Cs2CaMgI2Br4 (I4/mmm, No. 139) by HSE06 -> calculated VBM–CBM gap 4.56 eV
ordered BiSI0.75Cl0.25 (Cm, No. 8), on the lattice of Bi4Se4I3Cl by r²SCAN+D3(BJ) -> calculated VBM–CBM gap 1.76 eV
Ca2AgGa (Fm-3m, No. 225) by rev-vdW-DF2 -> density of states within about 0.2 eV of the Fermi energy 0.666 states/eV per atom, Fermi velocity averaged over the Fermi surface 6.080 10⁵ m/s
TiW3 (Immm) by LAK -> density of states within about 0.2 eV of the Fermi energy 0.725 states/eV per atom, Fermi velocity averaged over the Fermi surface 4.347 10⁵ m/s
NbSe (P63/mmc, No. 194), on the lattice of NbS by LDA -> wavenumber of the lowest-lying optical phonon at the Brillouin zone centre (negative if imaginary) 191.4 1/cm
NbRhCu4 (F-43m, No. 216) by r2SCAN -> λep 0.126, 300 K electron mean free path 16.59 nm
Cs4TlBr5 (I4), +1% biaxial strain in the (001) plane by PBEsol -> calculated smallest direct gap 3.866 eV
Ir2CdAl (P4/mmm, No. 123) by BLYP (remark: without LO-TO splitting) -> top zone-centre optical mode 300 1/cm
Zn2Cd5Te7 (Imm2, No. 44) by r2SCAN -> E_form -0.56 eV per atom
PdAg2Br6 (P-31m, No. 162) by r2SCAN -> E_form -0.49 eV per atom
Cs2NaNbSe4 (I-42m, No. 121) by r²SCANh -> calculated VBM–CBM gap 2.68 eV
GeSi5 (I-4m2, No. 119) by r2SCAN (remark: without LO-TO splitting) -> top zone-centre optical mode 504 1/cm
TiRu3 (Pm-3m, No. 221) by TM -> calculated VBM–CBM gap 0.00 eV
ZnScGaS3Te (P1, No. 1) by PBEsol -> average electronic part of the relative permittivity 7.253, orientationally averaged refractive index in the long-wavelength limit 2.693
CdHf3N4 (Pm-3m, No. 221) by PET-MAD-S 1.6 (machine-learned potential) -> volume per atom 11.9 A^3/atom
PdCu4 (I4/m) by MS-B86bl -> density of states within about 0.2 eV of the Fermi energy 0.325 states/eV per atom
PbGe (P63mc, No. 186) by LDA -> volume per atom 29.2 A^3/atom
CsRb2MgCl5 (Immm, No. 71) by PBEsol -> static dielectric constant 6.9
Ir3Rh (Pm-3m, No. 221) by HSE06 (remark: without LO-TO splitting) -> top zone-centre optical mode 219 1/cm
211 MAX phase V2AlC, +4.5% uniaxial strain along [1-100], other dimensions held by HSE06 (remark: without LO-TO splitting) -> top zone-centre optical mode 708 1/cm
LuBiO4 (C2/c, No. 15) by PBEsol -> isotropic aggregate VS 2.418 km s⁻¹, Debye temperature from elastic constants 346.5 K
Sr4Zr3PbO12 (Im-3m) by BEEF-vdW -> isotropic Poisson ratio (VRH) 0.258, isotropic aggregate VP 6.531 km s⁻¹, isotropic aggregate VS 3.732 km s⁻¹, Debye temperature from elastic constants 501.3 K
H4GeNCl3 (R3), at 2 GPa by vdW-DF2 -> volume per atom 16.6 A^3/atom
NbMo3Pd8 (C2/m, No. 12) by PBEsol -> Debye temperature from elastic constants 414.7 K
TaPt6Sn (P4/mmm, No. 123) by BEEF-vdW -> E_form -0.51 eV per atom
WRhAl (P3112, No. 151) by mBEEF -> density of states within about 0.2 eV of the Fermi energy 0.562 states/eV per atom
BaCaAu2As2 (C2/m) by r2SCAN -> lattice constant a 7.778 Å, b-axis lattice constant 4.493 Å, c-axis length 8.503 Å, ρ_calc 8.061 g cm⁻³, average nearest-neighbour interatomic distance 2.835 Å, average nearest-neighbor distance around As (CN = 3) 2.597 Å
Y3Co2Ga (P4/mmm) by SevenNet-l3i5 (machine-learned potential) -> wavenumber of the lowest-lying optical phonon at the Brillouin zone centre (negative if imaginary) 16.62 1/cm
ordered YScSe1.5S0.5 (Pm, No. 6), -3% biaxial strain in the (001) plane by HISS -> volume per atom 20.5 A^3/atom
SrMg2S3 (P-3m1, No. 164) by PBEsol -> orientationally averaged refractive index in the long-wavelength limit 2.341, extraordinary minus ordinary refractive index 0.028
VPt (P4/mmm, No. 123), +1.5% biaxial strain in the (100) plane by MEAM (force field) (remark: without LO-TO splitting) -> top zone-centre optical mode 380 1/cm
Nb3Au2 (I4/mmm, No. 139), -1.2% biaxial strain in the (001) plane by mBEEF -> volume per atom 17.0 A^3/atom [experimental value: unstrained Nb3Au2 (I4/mmm): volume 17.34 Å³/atom (diffraction)]